Formula & Symmetry & observed & Method & V/N [Å³ per atom] \\
\hline
lithium periodate & No. 14 & volume 14.40 Å³/atom (diffraction) & r2SCAN meta-GGA & 14 \\
CuTiSn2Se5 & No. 36 & - & r2SCAN+rVV10 & 23 \\
copper molybdate & No. 2 & volume 11.13 Å³/atom (diffraction) & r2SCAN meta-GGA & 12 \\
Sr2TaVO6 & No. 87 & - & r2SCAN+U & 12 \\
zinc telluride & No. 181 & ZnTe (F-43m): volume 28.22 Å³/atom (diffraction) & r2SCAN+rVV10 & 25 \\
ScAlSe3 & Ama2 & - & r2SCAN+rVV10 & 26 \\
SnV2O6 & No. 12 & - & r2SCAN meta-GGA & 11 \\
LaMn3Cr4O12 & Im-3 & - & r2SCAN+U & 10 \\
K2AgNbS4 & No. 70 & volume 27.62 Å³/atom (diffraction) & r2SCAN+rVV10 & 27 \\
chalcopyrite TlCuSe2 & - & volume 24.81 Å³/atom (diffraction) & r2SCAN meta-GGA & 26 \\
MgP2 & No. 96 & - & r2SCAN meta-GGA & 23 \\
Ho2ZnS4 & No. 62 & - & r2SCAN meta-GGA & 24 \\
GeS & P21/m & GeS (Pnma): volume 20.54 Å³/atom (diffraction) & r2SCAN+rVV10 & 22 \\
LaGaOSe2 & Pca21 & - & r2SCAN meta-GGA & 22 \\
BaGa2As2 & P21/c & volume 25.62 Å³/atom (200 K, diffraction) & r2SCAN+rVV10 & 25 \\
Co5GaS8 & F-43m & - & r2SCAN meta-GGA & 15 \\
Na2Er2B2TeO10 & No. 14 & volume 11.94 Å³/atom (293 K, diffraction) & r2SCAN meta-GGA & 12 \\
Ag2NiF5 & No. 55 & - & r2SCAN+U & 12 \\
Sr2BiSbO6 & No. 12 & - & r2SCAN meta-GGA & 15 \\
manganese orthotellurate & No. 148 & volume 12.11 Å³/atom (293 K, diffraction) & r2SCAN+U & 12 \\
SrCr4Se8 & No. 166 & - & r2SCAN+rVV10 & 25 \\
botallackite (copper oxychloride) & - & volume 10.92 Å³/atom (diffraction) & r2SCAN+rVV10 & 11 \\
CoHC5O4 & No. 12 & volume 10.00 Å³/atom (150 K, diffraction) & r2SCAN meta-GGA & 10 \\
BeAlSiO4(OH) & P21/c & volume 8.67 Å³/atom (diffraction) & r2SCAN meta-GGA & 9 \\